Calculated properties

Ru-1212 (Sr2GdCu2RuO8) (space group P4/mbm, No. 127)
functional: DFT (r2SCAN)
one-dimensional r.m.s. amplitude of vibration of strontium atoms at 0 K: 0.042 Å
one-dimensional r.m.s. amplitude of vibration of gadolinium atoms at 0 K: 0.031 Å
one-dimensional r.m.s. amplitude of vibration of copper atoms at 0 K: 0.038 Å
one-dimensional r.m.s. amplitude of vibration of ruthenium atoms at 0 K: 0.030 Å
one-dimensional r.m.s. amplitude of vibration of oxygen atoms at 0 K: 0.059 Å

Cu2HgSiSe4 (space group I-42m, No. 121)
functional: DFT (r2SCAN)
copper phonon band centre: 115 cm^-1
mercury phonon band centre: 58 cm^-1
silicon phonon band centre: 343 cm^-1
selenium phonon band centre: 157 cm^-1

1:2 ordered perovskite Ba3NiNb2O9, T/K = 300
functional: r²SCAN+U
lattice thermal conductivity along the a axis: 5.4 W m⁻¹ K⁻¹
lattice thermal conductivity along the b axis: 5.4 W m⁻¹ K⁻¹
lattice part of the thermal conductivity along c: 4.8 W m⁻¹ K⁻¹

AsPO5 (space group P212121, No. 19), hole carriers
functional: HSE06 with spin–orbit coupling
remark: The holes are so heavy that they may hop rather than move in bands, which the calculation assumes
maximum power factor per unit relaxation time (PF/τ) at room temperature: 12 ×10¹⁰ W/(m K² s)
maximum power factor per unit relaxation time (PF/τ) at 600 K: 17 ×10¹⁰ W/(m K² s)
maximum power factor per unit relaxation time (PF/τ) at 900 K: 19 ×10¹⁰ W/(m K² s)

Ag2HgSnTeSe3 (space group Cm, No. 8), CB electrons
functional: r²SCAN with spin–orbit coupling
remark: The undoped crystal's own electrons and holes change the coefficient by 10 μV/K or more up to 10¹⁸ per cm³ at 300 K, up to 10¹⁹ at 600 K and up to 10¹⁹ at 900 K, and the second set's often at heavier doping and lower temperature too. Those values hang on the gap, and on giving electrons and holes the same relaxation time. r2SCAN can close a real gap. HSE06 gives these bands a gap of 0.23 eV
Seebeck coefficient α for a doping density of 1e+18/cm³ at room temperature: -60 μV K⁻¹
Seebeck coefficient α for a doping density of 1e+19/cm³ at room temperature: -64 μV K⁻¹
Seebeck coefficient α for a doping density of 1e+20/cm³ at room temperature: -42 μV K⁻¹

Zn2SiO4-V
functional: DFT (r2SCAN)
highest lattice vibrational frequency: 1002 cm^-1
highest longitudinal-optic mode frequency at the Brillouin zone centre: 1002 cm^-1
arithmetic mean of the phonon frequencies: 407 cm^-1
first-moment Debye temperature: 782 K
maximum phonon gap: 88 cm^-1
ZPE: 75.8 meV per atom
experimental value: Zn2SiO4 (willemite, R-3): Debye temperature 815 K (298 K, calorimetric, effective value from heat capacity at room temperature)

LiCoPO4 (space group C2/c, No. 15), T/K = 600
functional: r²SCAN+U
frequency at 50% cumulative lattice thermal conductivity: 93 cm^-1
frequency at 90% cumulative lattice thermal conductivity: 271 cm^-1

PrRh3C (space group Pm-3m, No. 221)
functional: DFT (r2SCAN)
room-temperature resistivity: 25.0 μΩ·cm

FeSi4P4 (space group P1, No. 1)
functional: DFT (r2SCAN)
frequency ω of the strongest infrared-active mode: 321 cm^-1
intensity of the strongest infrared line: 540 km/mol
sum of infrared (IR) band intensities: 3907 km/mol
highest LO frequency of the IR-active modes: 531 cm^-1

InPSe3S (space group P1, No. 1)
functional: r²SCAN and r²SCAN+rVV10
remark: signs depend on the cell's orientation
ionic contribution to the Pockels coefficient r52: 2.15 pm/V
ionic contribution to the Pockels coefficient r41: 1.87 pm/V
ionic contribution to the Pockels coefficient r51: -1.40 pm/V
ionic contribution to the Pockels coefficient r63: 0.93 pm/V
ionic contribution to the Pockels coefficient r13: -0.85 pm/V
ionic contribution to the Pockels coefficient r23: 0.93 pm/V

ZnSiAsP (space group Cc, No. 9)
functional: DFT (r2SCAN)
remark: signs depend on the cell's orientation
piezoelectric strain constant d31: 1.0 pC/N
piezoelectric strain constant d32: -0.9 pC/N
piezoelectric strain constant d33: 0.0 pC/N
piezoelectric strain constant d35: -0.2 pC/N

Bi2Sn3Se6 (space group R-3m, No. 166)
functional: r²SCAN with spin–orbit coupling
remark: The undoped crystal's own electrons and holes change the coefficient by 10 μV/K or more up to 10¹⁹ per cm³ at 300 K, up to 10²⁰ at 600 K and up to 10²⁰ at 900 K, and the second set's often at heavier doping and lower temperature too. Those values hang on the overlap, and on giving electrons and holes the same relaxation time. r2SCAN can close a real gap. HSE06 gives these bands a gap of 0.06 eV
intrinsic carrier concentration ni at room temperature: 1.6e+19 cm^-3
intrinsic carrier concentration ni at T = 600 K: 5.5e+19 cm^-3
intrinsic carrier concentration ni at T = 900 K: 1.1e+20 cm^-3

phenacite (Be2SiO4)
functional: DFT (r2SCAN)
calculated Eg: 6.70 eV
experimental value: band gap 8.5 eV (single crystal, 300 K, estimate from VUV reflection and luminescence excitation spectra)

Gd7YO12 (space group I212121)
functional: r²SCAN and HSE06
maximum longitudinal piezoelectric coefficient e33*: 0.00 C m⁻²
maximum longitudinal piezoelectric strain coefficient: 0.0 pC/N
largest shear piezoelectric modulus d: 0.1 pC/N
magnitude of dh: 0.0 pC/N
longitudinal g_max: 0.0 mV m/N
highest electromechanical coupling constant K² (thickness mode): 0.0 %

SrBiO(AsO4) (space group P-1)
functional: DFT (r2SCAN)
strontium phonon band centre: 135 cm^-1
bismuth phonon band centre: 110 cm^-1
arsenic phonon band centre: 326 cm^-1
oxygen phonon band centre: 421 cm^-1

Cs2V2O6·H2O (space group Pbcm)
functional: DFT (r2SCAN)
root-mean-square displacement of cesium atoms along a at 298 K: 0.168 Å
RMS atomic displacement (Cs, b axis, 298 K): 0.167 Å
rms thermal displacement of Cs atoms parallel to c at 298 K: 0.184 Å
root-mean-square displacement of vanadium atoms along a at 298 K: 0.151 Å
RMS atomic displacement (V, b axis, 298 K): 0.147 Å
rms thermal displacement of V atoms parallel to c at 298 K: 0.114 Å

FeOCl-type TiNI, T/K = 300
functional: r²SCAN+rVV10
frequency at which the normalised accumulated lattice thermal conductivity for 100 nm crystallites reaches 50%: 88 cm^-1
frequency at which the normalised accumulated lattice thermal conductivity for 100 nm crystallites reaches 90%: 465 cm^-1

Ba3Rh2O9 (space group R-3c, No. 167), T/K = 300
functional: DFT (r2SCAN)
lattice thermal conductivity along the a axis: 2.4 W m⁻¹ K⁻¹
lattice thermal conductivity along the b axis: 2.4 W m⁻¹ K⁻¹
lattice part of the thermal conductivity along c: 2.1 W m⁻¹ K⁻¹

CuInHfSe2S (space group Cmcm, No. 63)
functional: DFT (r2SCAN)
highest LO frequency of the IR-active modes: 288 cm^-1

YAg(CO3)2 (space group C2/c, No. 15), CB electrons
functional: r²SCAN with spin–orbit coupling
Seebeck coefficient α for a doping density of 1e+18/cm³ at 600 K: -562 μV K⁻¹
Seebeck coefficient α for a doping density of 1e+19/cm³ at 600 K: -365 μV K⁻¹
Seebeck coefficient α for a doping density of 1e+20/cm³ at 600 K: -178 μV K⁻¹
Seebeck coefficient α for a doping density of 1e+21/cm³ at 600 K: -53 μV K⁻¹

ZnMoN2 (space group P63/mmc, No. 194)
functional: DFT (r2SCAN)
zinc phonon band centre: 156 cm^-1
molybdenum phonon band centre: 290 cm^-1
nitrogen phonon band centre: 533 cm^-1

vacancy-ordered double perovskite Cs2PtCl6, hole carriers
functional: r²SCAN with spin–orbit coupling
remark: The holes are so heavy that they may hop rather than move in bands, which the calculation assumes
Seebeck coefficient α for a doping density of 1e+18/cm³ at room temperature: 741 μV K⁻¹
Seebeck coefficient α for a doping density of 1e+19/cm³ at room temperature: 543 μV K⁻¹
Seebeck coefficient α for a doping density of 1e+20/cm³ at room temperature: 344 μV K⁻¹
Seebeck coefficient α for a doping density of 1e+21/cm³ at room temperature: 144 μV K⁻¹

InAlO2 (space group R-3m), at 600 K
functional: DFT (r2SCAN)
remark: These force constants put the top of the spectrum at 704 cm⁻¹, where frozen waves give 798, so the fit is doubtful
frequency at which the normalised accumulated lattice thermal conductivity for 100 nm crystallites reaches 50%: 162 cm^-1
frequency at which the normalised accumulated lattice thermal conductivity for 100 nm crystallites reaches 90%: 414 cm^-1

NaScP2S6 (space group Fdd2, No. 43)
functional: DFT (r2SCAN)
remark: signs depend on the cell's orientation
e15: -0.03 C m⁻²
e24: 0.05 C m⁻²
e31: -0.06 C m⁻²
e32: 0.04 C m⁻²
e33: -0.04 C m⁻²

TlSbP2S6 (space group P21, No. 4)
functional: r²SCAN+rVV10 and r²SCAN
maximum longitudinal piezoelectric coefficient e33*: 0.41 C m⁻²
maximum longitudinal piezoelectric strain coefficient: 15.7 pC/N
largest shear piezoelectric modulus d: 24.3 pC/N
magnitude of dh: 14.3 pC/N
longitudinal g_max: 124 mV m/N
highest electromechanical coupling constant K² (thickness mode): 4.2 %

Ca3NF3 (space group Pm-3m, No. 221), T/K = 300
functional: DFT (r2SCAN)
third- to second-order force ratio F3/F2 in percent at classical thermal displacements: 15
100 × τ_4ph⁻¹/τ_total⁻¹ for heat-carrying modes: 15
percentage contribution of tunneling to thermal conductivity: 3

chalcopyrite ZnSiP2, CB electrons
functional: PBEsol on HSE06 bands
total DOS mass md* at room temperature: 0.43 mₑ
effective density of states N_eff at room temperature: 0.71 ×10¹⁹ per cm³
calculated Seebeck coefficient S at room temperature and 1 × 10¹⁸ cm⁻³: -340 μV K⁻¹
PF_max (model, 300 K): 23 μW/(cm K²)
high-frequency relative permittivity: 9.40
static relative permittivity: 11.1

BaSn3O4 (space group P-62c, No. 190)
functional: DFT (r2SCAN)
mean on-site force constant Φii of Ba: 82 N/m
mean on-site force constant Φii of Sn: 214 N/m
mean on-site force constant Φii of O: 155 N/m

BaMnAlF7 (space group C2/c, No. 15)
functional: r²SCAN+U
barium phonon band centre: 95 cm^-1
manganese phonon band centre: 189 cm^-1
aluminum phonon band centre: 465 cm^-1
fluorine phonon band centre: 301 cm^-1

CaMg5P4 (space group P-3m1, No. 164)
functional: DFT (r2SCAN)
vibrational free energy at 50 K: 43 meV per atom
vibrational free energy at 100 K: 42 meV per atom
vibrational free energy at 200 K: 29 meV per atom
vibrational free energy at 298 K: 8 meV per atom
vibrational free energy at 600 K: -100 meV per atom
vibrational free energy at 1000 K: -301 meV per atom

CuMg2AlSe4 (space group I-42m, No. 121), T/K = 300
functional: DFT (r2SCAN)
median free path of the heat carriers: 100 nm
median velocity of the phonons responsible for heat conduction: 2.2 km s⁻¹
median phonon scattering time for heat-carrying modes: 41 ps

SrZnF4 (space group I41/a), electrons
functional: r²SCAN with spin–orbit coupling
Seebeck coefficient α for a doping density of 1e+18/cm³ at room temperature: -419 μV K⁻¹
Seebeck coefficient α for a doping density of 1e+19/cm³ at room temperature: -227 μV K⁻¹
Seebeck coefficient α for a doping density of 1e+20/cm³ at room temperature: -76 μV K⁻¹